With TM, we obtain for monoclinic Hf₂Pt₂ZnHg (C2/m, monoclinic) ((001) plane strained biaxially by +1.6%) a volume of 18 Å³ per atom.
Calculations on cubic VIrSb (F-43m, cubic) (pressure: 2.5 GPa) with LDA yield a volume of 18 Å³ per atom.
With HSE, we obtain for tetragonal W₂IrCo (I4/mmm, tetragonal) (remark: doubtful: it includes the strain energy of another functional's geometry) a formation energy of 0.1 eV per atom.
Calculations on tetragonal SrAgCuSi₂ (I-4m2, tetragonal) with HSE yield a volume of 19 Å³ per atom.
Calculations on orthorhombic NiAuIn (Imma, orthorhombic) (+2% uniaxial strain parallel to [010]) with r²SCAN (remark: without LO-TO splitting) yield a highest zone-center phonon of 244 cm⁻¹.
With SevenNet-0 (machine-learned potential), we obtain for rhombohedral CdNiC₂O₆ (R-3, rhombohedral) (remark: without LO-TO splitting) a highest zone-center phonon of 1346 cm⁻¹.
With PET-MAD-S 1.6 (machine-learned potential), we obtain for trigonal In₅GaP₄As₂ (P3m1, trigonal) a formation energy of -0.4 eV per atom.
Calculations on rhombohedral InGa₃P₂As₂ (R3m, rhombohedral) with r²SCAN yield a lowest optical phonon at the zone centre (negative if imaginary) of 44.55 cm⁻¹.
Calculations on tetragonal Ga₃In₂Bi₅ (I-4m2, tetragonal) with optB88-vdW yield a volume of 36 Å³ per atom.
With SG4, we obtain for rhombohedral Cd₄HgS₄Se (R3m, rhombohedral) a formation energy of -0.5 eV per atom.
Calculations on monoclinic TeSe₃O₁₂ (P2, monoclinic) (shear strain of +3% between the [001] and [010] directions) with r²SCAN (remark: without LO-TO splitting) yield a highest zone-center phonon of 780 cm⁻¹.
Calculations on NaRb2TlF6 (R-3) (-0.75% biaxial strain in the (0001) plane) with GGA-PBEsol yield a lowest optical phonon at the zone centre (negative if imaginary) of -29.84 cm⁻¹, a mean electronic relative permittivity of 2.313, a long-wavelength refractive index (mean over directions) of 1.521 and a birefringence (extraordinary less ordinary index) of -0.003.
Calculations on orthorhombic W₂CuPd₃ (Pmm2, orthorhombic) with MGGAC yield a density of states within about 0.2 eV of the Fermi level of 0.539 states/eV per atom.
With LDA, we obtain for orthorhombic KAlS₂ (Ama2, orthorhombic) a highest zone-centre vibration of the computed cell of 541.8 cm⁻¹.
Calculations on trigonal NiCu₃Ag₂ (P-3m1, trigonal) with EAM (force field) yield a volume of 14 Å³ per atom.
Experimentally, VPt (P4/mmm) has a volume of 14.08 Å³/atom (diffraction). With PET-OMat-S (machine-learned potential), we obtain for tetragonal VPt (P4/mmm, tetragonal) a volume of 14 Å³ per atom.